DFT results

When tetragonal CsYTa₂O₇ (P4/mmm) is calculated with r2SCAN, the bulk modulus is 85 GPa.

We ran r2SCAN on hexagonal TaVN₂ (P6₃/mmc) and found that its bulk modulus is 302 GPa.

We ran r²SCAN+rVV10 on cubic Sr₆SbAsN₂ (Fm3̄m) (ISPIN = 1) and found that its bulk modulus is 53 GPa.

When tetragonal Rh₂CoSb (I4/mmm) is calculated with r2SCAN, the bulk modulus is 201 GPa.

When W2O3Cl4 (C2/m) is calculated with r²SCAN+rVV10, the bulk modulus is 41 GPa.

When orthorhombic ErRh₂Si (Cmcm) (ISPIN = 1) is calculated with PBE, the bulk modulus is 148 GPa.

When EuZnSi (P63/mmc) is calculated with r2SCAN, the bulk modulus is 60 GPa.

When monoclinic V₂O₃ (C2/c) is calculated with r²SCAN+U, the bulk modulus is 216 GPa. Measurements on V2O3 (R-3c) find a bulk modulus of 175 GPa (powder, X-ray diffraction under hydrostatic compression).

We ran r2SCAN on cubic YCo (Pm3̄m) (ISPIN = 1) and found that its bulk modulus is 97 GPa.

We ran r2SCAN on orthorhombic BaSi (Cmcm) and found that its bulk modulus is 35 GPa.

When cubic PtBiSb (P2₁3) is calculated with r²SCAN+rVV10, the bulk modulus is 109 GPa.

When monoclinic LiBeB (P2₁/m) is calculated with PBE, the bulk modulus is 55 GPa.